Calculated properties

Crystal	Space group	Functional	Remark	Formation energy per atom [eV/atom]	experimental value
Sc5BiSb3Te	Cmcm	PET-OMat-S (machine-learned potential)	-	-0.92	-
Cs3Rb2AuBiSb	R3m	DFT (PBEsol)	-	-0.44	-
ZrTi2N3	P-62c	DFT (PBEsol)	-	-1.52	-
Rb2TiCl4Br2	I4/mmm	SevenNet-0+D3(BJ) (machine-learned potential)	-	-1.93	-
HfTiRu6C	F-43m	vdW-DF-cx	doubtful: it includes the strain energy of another functional's geometry	-0.30	-
Pb7S3Se4	C2/m	HSE06 hybrid DFT	-	-0.59	-
Mg3La3Ir2Au	P-62m	vdW-DF-cx	doubtful: it includes the strain energy of another functional's geometry	-0.60	-
Ag2Al	P4/nmm	PET-OMat-S (machine-learned potential)	-	-0.03	-
Co2NiPtB4	Cm	PET-OMat-S (machine-learned potential)	-	-0.17	-
Cs2CeBr6	P-3m1	SOGGA	-	-1.85	-
Cd4HgS2Se3	Cm	r2SCAN meta-GGA	-	-0.65	-
Ta5Sn	Cmmm	r2SCAN+SOC	-	-0.05	-
PtCoNi2Ge4	Pm	DFT-LDA	doubtful: it includes the strain energy of another functional's geometry	-0.42	-
Rb3Na2AuSb2	R-3m	DFT (PBEsol)	-	-0.45	-
Sc3Te4	C2/m	PET-MAD-S 1.6 (machine-learned potential)	-	-1.47	-
LaAuZn2Si	Imm2	r2SCAN+SOC	doubtful: it includes the strain energy of another functional's geometry	-0.61	-
Pd4Mg3Al	Im-3m	DFT (PBEsol)	-	-0.76	-
Au3CuSn3	R-3	r2SCAN+SOC	-	-0.02	-
Pd2Ag2Al	I4/mmm	DFT (PBEsol)	-	-0.49	-
TiIrCoSi	F-43m	DFT (PBEsol)	not the ground state	-0.72	-
Sc2Ag2Al	Cmmm	PET-OMAD-S (machine-learned potential)	-	-0.33	-
Zr3Al2	P42/mnm	DFT-LDA	doubtful: it includes the strain energy of another functional's geometry	-0.40	formation enthalpy -245 kJ/mol (tetragonal Al2Zr3 type (tP20), 298 K, solution calorimetry in liquid Al)
Zr2TaSnSe8	Pm	r2SCAN+D3(BJ)	-	-1.10	-
Sc4Hf3Zr3Co4	P-1	HSE06 hybrid DFT	doubtful: it includes the strain energy of another functional's geometry	-0.05	-